How well do first-principles methods describe Ba2Ir4In13 (Cmc21)?

Volume
- calculated, r2SCAN: 23.84 Å³/atom
- experiment: 23.47 Å³/atom (293 K, diffraction)